{"compound": "HfO6SnZn2", "space_group": "R3, rhombohedral", "system": "lattice parameters set to Zn2SnGeO6 values", "method": "GGA-PBEsol", "calculated smallest direct gap [eV]": 2.917}
{"compound": "2H delafossite CuGaO2", "system": "(0001) biaxial strain, ε = +2%", "experiment": "unstrained CuGaO2 (Pna21): band gap = 1.47 eV (powder, diffuse reflectance absorption edge)", "method": "HSE06+D3(BJ)-ATM", "calculated smallest direct gap [eV]": 3.353}
{"compound": "BiSbSe3", "system": "sheet", "method": "DFT-LDA", "calculated smallest direct gap [eV]": 1.018}
{"compound": "Al2AsSb", "space_group": "P3m1", "system": "on the lattice of Ga2AsSb", "method": "SCAN", "calculated smallest direct gap [eV]": 0.791}
{"compound": "ordered Sn0.5Ge0.5O2", "space_group": "I4_1/a, tetragonal", "method": "PBE0@PBE", "calculated smallest direct gap [eV]": 3.278}
{"compound": "Bi3GeSbTe7", "space_group": "P3m1, trigonal", "method": "HSE03", "remark": "doubtful: the step to a band edge, which was taken from another method's bands, may not hold here", "calculated smallest direct gap [eV]": 0.527}
{"compound": "AlCu2InTe4", "space_group": "I-4, tetragonal", "method": "DFT-LDA", "calculated smallest direct gap [eV]": 0.581}
{"compound": "ZnTe", "space_group": "F-43m", "experiment": "band gap = 2.3 eV (bulk)", "method": "PBE0@PBE", "calculated smallest direct gap [eV]": 2.636}
{"compound": "AlAsInP", "space_group": "Pmm2, orthorhombic", "method": "HSE06@PBE", "calculated smallest direct gap [eV]": 1.482}
{"compound": "CsCl-type AuCs", "space_group": "Pm-3m, cubic", "system": "-1% uniaxial deformation along [110]", "method": "B3LYP", "calculated smallest direct gap [eV]": 2.621}
{"compound": "zinc-blende Si0.5Ge0.5", "method": "PBE0@PBE", "calculated smallest direct gap [eV]": 3.177}
{"compound": "Y2In2AlN5", "space_group": "Imm2", "method": "HSE06@PBE", "calculated smallest direct gap [eV]": 2.435}
{"compound": "ordered Mg0.75Cd0.25O", "space_group": "Pm-3m, cubic", "system": "P = 3 GPa", "method": "TASK", "calculated smallest direct gap [eV]": 5.303}
{"compound": "GaSSeTl", "system": "2D sheet", "method": "WC", "calculated smallest direct gap [eV]": 0.424}
{"compound": "O6Pb2TiZr", "space_group": "Pmm2, orthorhombic", "method": "PBE0", "calculated smallest direct gap [eV]": 4.344}
{"compound": "ClMg2N", "space_group": "R-3m, rhombohedral", "method": "GGA-PBE", "calculated smallest direct gap [eV]": 2.463}